{"compound": "MgTe", "space_group": "F-43m", "system": "+2.4% biaxial strain in the (001) plane", "method": "HSE06", "calculated smallest direct gap [eV]": 3.079, "observed": "unstrained MgTe (F-43m): band gap 3.5 eV (quoted in the Experimental column of Table 1)"}
{"compound": "chalcopyrite ZnGeAs2", "space_group": "I-42d", "system": "-2% uniaxial strain along [100]", "method": "HSE06", "calculated smallest direct gap [eV]": 0.997, "energy relative to the unstrained cell [meV/atom]": 2.224, "uniaxial stress, positive in tension [GPa]": -1.536, "observed": "unstrained ZnGeAs2 (I-42d): band gap 1.15 eV"}
{"compound": "Rb2PbCd2Se4", "space_group": "C2/m", "method": "DD-RSH-CAM", "calculated smallest direct gap [eV]": 2.886}
{"compound": "ilmenite-type CdSnO3", "system": "+0.75% [11-20] uniaxial strain", "method": "LDA", "calculated smallest direct gap [eV]": 1.065, "observed": "unstrained CdSnO3 (ilmenite, R-3): band gap 3.07 eV"}
{"compound": "Ga6Se5S", "space_group": "No. 156", "system": "+2.4% [1-100] uniaxial strain", "method": "M11", "calculated smallest direct gap [eV]": 5.932}
{"compound": "alpha-MgCl2", "space_group": "No. 166", "system": "under +3.6% shear between [1-100] and [11-20]", "method": "HSE06+D3", "calculated smallest direct gap [eV]": 7.028, "energy relative to the unstrained cell [meV/atom]": 2.466, "shear stress [GPa]": 0.958, "observed": "unstrained MgCl2 (R-3m): band gap 9.2 eV"}
{"compound": "TlGa4AlP6", "space_group": "No. 156", "method": "HSE06", "calculated smallest direct gap [eV]": 1.614, "hole mass (harmonic mean over directions) [m_e]": 0.305, "shear modulus (Hill average) [GPa]": 49.83, "Young's modulus (Hill average) [GPa]": 124.3, "elastic constant C11 [GPa]": 155.5, "elastic constant C12 [GPa]": 47.73}
{"compound": "TlAlPAs", "space_group": "P-4m2", "method": "PBEsol", "calculated smallest direct gap [eV]": 0.186}
{"compound": "Sc2O3", "space_group": "No. 148", "method": "GW (G0W0 from HSE06)", "calculated smallest direct gap [eV]": 7.011, "observed": "Sc2O3 (cubic, Ia-3): band gap 6.0 eV"}
{"compound": "Na2TiO3", "space_group": "No. 15", "method": "HSE06", "calculated smallest direct gap [eV]": 5.515}
{"compound": "GeClBr", "space_group": "C2/m", "system": "at 1 GPa", "method": "RS-DDH", "calculated smallest direct gap [eV]": 3.679}
{"compound": "Li3As", "space_group": "Pm-3n", "method": "vdW-DF3-opt1", "calculated smallest direct gap [eV]": 1.001}
{"compound": "ScInY2N4", "space_group": "No. 8", "method": "HSE06", "calculated smallest direct gap [eV]": 2.313}
{"compound": "Li2AlF5", "space_group": "P4/mmm", "method": "HSE06", "calculated smallest direct gap [eV]": 8.161}
{"compound": "CdSiN2", "space_group": "I-42d", "system": "+2.4% biaxial strain in the (001) plane", "method": "HSE06", "calculated smallest direct gap [eV]": 3.498, "energy relative to the unstrained cell [meV/atom]": 8.817, "mean in-plane stress, positive in tension [GPa]": 4.924}
{"compound": "elpasolite Cs2NaScBr6", "method": "MS-B86bl", "calculated smallest direct gap [eV]": 3.630}